First-principles data

Q: What does AM05 give for B1 Ba1 S3 (space group #1) (remark: doubtful: it includes the strain energy of another functional's geometry)?
A: The formation energy is -1.06 eV per atom.

Q: What does PBE0 give for Cs2Ga2As2O (space group C2/m) (+2.25% shear strain between [100] and [010])?
A: The lowest q = 0 optical phonon frequency ν_opt (minus sign if imaginary) is 46.85 1/cm.

Q: What does DFT-PBEsol give for CaRuO3 (space group Cmcm)?
A: The volume is 10.9 Å³ per atom.
When CaRuO3 (Pnma) is measured, the volume is 11.29 Å³/atom (diffraction).

Q: What does hybrid DFT (HSE06) give for S5 Se1 Te1 Zn7 (space group #8)?
A: The volumetric mass density is 4.539 g/cm^3, the mean nearest-neighbour distance is 2.378 angstrom, the unit-cell edge length a is 28.14 angstrom, the cell parameter along the b axis is 3.940 angstrom, the c-axis lattice parameter is 5.549 angstrom and the conventional unit cell angle β is 101.4 degrees.

Q: What does hybrid DFT (HSE06) give for ordered BaIn₀.₅Ga₁.₅ (space group #8)?
A: The theoretical band-gap energy is 0.00 eV.

Task: estimate the r²SCAN+SOC result for Au2 Mg1 Sc1 (space group #123).
Answer: N(E) within ~0.2 eV of E_F 0.471 states/eV per atom

Task: estimate the PET-OMAD-S (machine-learned potential) result for Mg2SnSiN4 (space group I-42m) (at 20 GPa).
Answer: volume 10.9 Å³ per atom

Task: estimate the MACE-MPA-0 (machine-learned potential) result for ordered Cd₀.₅Zn₀.₅Se₀.₂₅Te₀.₇₅ (space group #115).
Answer: formation energy -0.51 eV per atom

Task: estimate the HSE12s result for La4Cu2O (space group I4/mmm).
Answer: N(E) within ~0.2 eV of E_F 0.703 states/eV per atom

Task: estimate the DFT (r2SCAN) result for In2Al2P3As (space group R3m) (-1% uniaxial strain along [0001]).
Answer: static k value 11.2

Q: What does DFT (r2SCAN) give for BiSbNb2O8 (space group P-1)?
A: The average bond length from Sb to its 6 closest atoms is 2.406 angstrom.

Task: estimate the DFT (r2SCAN) result for ordered BaZrAs₀.₅P₀.₅ (space group #74).
Answer: formation energy -1.03 eV per atom

Q: What does hybrid DFT (HSE06) give for Mo1 V5 (space group #12) (remark: doubtful: it relaxed to a cell whose proportions differ from the given one's by over 8%)?
A: The volume is 13.4 Å³ per atom.

Task: estimate the B1WC result for ordered Cs₀.₅K₁.₅Se (space group #115).
Answer: theoretical band-gap energy 2.75 eV

Q: What does DFT (r2SCAN) give for Nb2 Si6 Zr1 (space group #21)?
A: The volumetric mass density is 5.415 g/cm^3, the mean nearest-neighbour distance is 2.596 angstrom, the unit-cell edge length a is 4.884 angstrom, the cell parameter along the b axis is 8.383 angstrom, the c-axis lattice parameter is 6.675 angstrom and the avg. NN distance at the Nb site (10 neighbors) is 2.738 angstrom.

Task: estimate the PET-OMat-S (machine-learned potential) result for Ca1 Cd2 Te5 Zn2 (space group #160).
Answer: formation energy -0.61 eV per atom

Q: What does OFR2 give for Y3PdIn2 (space group P-3m1)?
A: The N(E) within ~0.2 eV of E_F is 0.697 states/eV per atom.

Task: estimate the PET-OMat-S (machine-learned potential) result for C1 Nb2 Sb1 (space group #166) (remark: without LO-TO splitting).
Answer: highest optical phonon frequency at Γ 628 1/cm

Q: What does DFT-PBEsol give for Cs2 O5 S2 (space group #1)?
A: The formation energy is -1.62 eV per atom.
In experiments on Cs2 O5 S2 (phase not stated), the formation enthalpy is -1521 kJ/mol (298 K).

Task: estimate the DFT-PBEsol result for Ca2 Na1 O1 Sb1 (space group #123).
Answer: Debye temperature from elastic constants 408.8 K

Task: estimate the DFT-PBEsol result for MgAu5Al (space group P4/mmm) (remark: without LO-TO splitting).
Answer: highest optical phonon frequency at Γ 309 1/cm

Task: estimate the hybrid DFT (HSE06) result for ordered Mg₀.₂₅Cd₀.₇₅S (space group #215) ((001)-plane biaxial strain: -2.4%, cell clamped out of plane).
Answer: theoretical min. direct gap 2.772 eV, E_strain 11.78 meV per atom and ⟨σ_∥⟩ (tension positive) -3.336 GPa

Task: estimate the DFT (r2SCAN) result for MgTiF₆ (magnesium hexafluorotitanate) (space group #225).
Answer: lowest q = 0 optical phonon frequency ν_opt (minus sign if imaginary) -33.17 1/cm, one-third of the trace of the high-frequency dielectric tensor 2.138, mean long-wavelength refractive index 1.462 and birefringence (n_e − n_o) 0.000

Task: estimate the DFT (r2SCAN) result for Mg2NBr (space group R3m).
Answer: volume 15.6 Å³ per atom